DFT results

Q: What does r²SCAN give for HgGa4P4S (R3m) (remark: without LO-TO splitting)?
A: The highest-frequency Γ mode without LO–TO splitting is 387 cm⁻¹.

Task: estimate the rVV10 result for RhBr3 (C2/m) (at 4 GPa).
Answer: minimum optical phonon frequency ω_min at the Γ point (imaginary modes negative) 73.96 cm⁻¹

Task: estimate the SCAN+rVV10 result for SrTiN2 (P4/nmm).
Answer: computed band gap 1.14 eV
In the lab, it shows a band gap of 1.63 eV (polycrystal, optical absorption edge).

Task: estimate the GGA-PBEsol result for Pb2MgCrO6 (I4/m).
Answer: E_form -1.66 eV per atom

Task: estimate the PET-OMat-S (machine-learned potential) result for Mg2Zn3CdSe6 (P1).
Answer: Voigt–Reuss–Hill shear modulus 20.24 GPa, Young's modulus (Voigt–Reuss–Hill average) 53.43 GPa, highest Γ-point phonon frequency of the simulation cell 275.3 cm⁻¹, ΔH_mix relative to MgZn2Se3 (Cmc21) and MgCd2Se3 (Cmc21) 3.634 meV atom⁻¹, Voigt-Reuss-Hill Poisson ratio ν_VRH 0.320 and polycrystalline P-wave velocity 4.132 km/s

Task: estimate the GGA-PBEsol result for Ba2CaPbTe4 (P2/m).
Answer: V/N 36.9 A^3/atom

Q: What does GGA-PBEsol give for InAl2P2As (Imm2)?
A: The isotropic aggregate VS is 3.219 km/s and the Debye temperature from elastic wave velocities is 377.0 K.

Q: What does GGA-PBEsol give for PbHgS2 (Pmc21)?
A: The V/N is 28.7 A^3/atom.

Q: What does r²SCAN give for AlB2-type CaSi2 (at a pressure of 5 GPa)?
A: The DOS near EF (about ±0.2 eV) is 0.457 states/eV per atom and the ⟨vF⟩ is 6.785 10⁵ m/s.

Q: What does DFT-LDA give for VRh (Cmmm) (+1.6% [001] uniaxial strain)?
A: The minimum optical phonon frequency ω_min at the Γ point (imaginary modes negative) is 139.7 cm⁻¹.

Task: estimate the r²SCAN result for Zn2SnSiN4 (I-4) ((001) in-plane biaxial strain of +1%).
Answer: (001) out-of-plane strain -1.155 %

Task: estimate the N12-SX result for CsMgRhCl6 (P312).
Answer: computed minimum direct band gap 3.761 eV

Q: What does r²SCAN give for Zr2CO (P4/mmm)?
A: The DOS near EF (about ±0.4 eV) is 0.347 states/eV per atom and the highest Γ-point phonon frequency of the simulation cell is 541.3 cm⁻¹.

Q: What does r²SCAN give for ordered Zn0.2Cd0.8Se (I-4)?
A: The minimum optical phonon frequency ω_min at the Γ point (imaginary modes negative) is 50.17 cm⁻¹.

Q: What does optB88-vdW give for Ti2Pt2S3Se5 (Pm) (+0.75% uniaxial strain along [001])?
A: The V/N is 21.7 A^3/atom.

Q: What does r²SCAN give for Na2PbHgCl6 (R3) (-0.75% [1-100] uniaxial strain)?
A: The V/N is 26.9 A^3/atom.

Q: What does r²SCAN give for MgScAgNi (F-43m) (fixed MgScPdNi cell)?
A: The average nearest-neighbor distance ⟨dNN⟩ is 2.739 Å and the average distance from the Ag site to its 8 nearest neighbors is 2.739 Å.

Q: What does MACE-MPA-0 (machine-learned potential) give for ordered CaAs0.25P2.75 (P1) ((100) in-plane biaxial strain of -1%)?
A: The V/N is 22.5 A^3/atom.

Task: estimate the GGA-PBEsol result for Cu2CdSnSe3Te (Cm).
Answer: Voigt–Reuss–Hill shear modulus 20.69 GPa, Young's modulus (Voigt–Reuss–Hill average) 55.60 GPa, Voigt-Reuss-Hill Poisson ratio ν_VRH 0.343, polycrystalline P-wave velocity 3.825 km/s, isotropic aggregate VS 1.868 km/s and Debye temperature from elastic wave velocities 212.8 K

Q: What does GAM give for W2NbIr (Ama2)?
A: The DOS near EF (about ±0.2 eV) is 1.071 states/eV per atom.

Q: What does rev-vdW-DF2 give for Pd2CuAgSn8 (I4/mmm)?
A: The DOS near EF (about ±0.4 eV) is 0.460 states/eV per atom and the highest Γ-point phonon frequency of the simulation cell is 141.8 cm⁻¹.

Q: What does r²SCAN give for NaBrF2 (P63/mmc) (at 4 GPa)?
A: The V/N is 16.3 A^3/atom.

Q: What does HSE give for ilmenite NiTiO3 (R-3) (-0.5% [0001] uniaxial strain) (remark: not the ground state)?
A: The unit-cell parameter a is 5.029 Å, the c-axis lattice parameter is 13.71 Å, the density ρ is 5.127 g/cm^3, the average nearest-neighbor distance ⟨dNN⟩ is 1.896 Å, the minimum first-shell coordination distance d_min of Ti is 1.858 Å and the longest Ti–neighbour distance in the first coordination sphere is 2.087 Å.
In experiments on unstrained NiTiO3 (R-3), a = 5.03, c = 13.79 Å and the density is 5.08 g/cm³.

Task: estimate the MS-PBEl result for W2AuPd3 (Pmm2) (+0.8% [001] uniaxial strain).
Answer: computed band gap 0.00 eV

Task: estimate the AM05 result for ordered Mg0.5Cd0.5Se (I-42d).
Answer: highest Γ-point phonon frequency of the simulation cell 295.5 cm⁻¹

Q: What does DFT-LDA give for RhPt2Zn (Cmmm) ((001) in-plane biaxial strain of -1.5%)?
A: The V/N is 13.6 A^3/atom.

Q: What does r2SCAN+SOC give for B2 TiRu (Pm-3m) (-3% uniaxial strain along [111])?
A: The V/N is 14.3 A^3/atom.
Experiment gives unstrained TiRu (Pm-3m) a volume of 14.47 Å³/atom (diffraction).

Task: estimate the GFN1-xTB (tight binding) result for AlB3N3As (R3m).
Answer: bulk modulus B 208 GPa

Task: estimate the PET-OMAD-S (machine-learned potential) result for Be6ZnS2Se5 (R3m).
Answer: E_form -0.84 eV per atom

Task: estimate the r²SCAN result for La2AsO2 (I4/mmm).
Answer: computed band gap 0.00 eV

Q: What does HSE give for Zr3VRu4 (Im-3m)?
A: The DOS near EF (about ±0.4 eV) is 0.240 states/eV per atom, the spin polarisation near the Fermi level is 12.93 %, the Voigt–Reuss–Hill shear modulus is 104.4 GPa, the Young's modulus (Voigt–Reuss–Hill average) is 267.4 GPa, the highest Γ-point phonon frequency of the simulation cell is 253.1 cm⁻¹ and the maximum site-projected spin moment is 1.957 Bohr magnetons.

Q: What does PBEsol+D3(BJ) give for BaHfSb2O8 (P-3m1)?
A: The bulk modulus B is 66 GPa.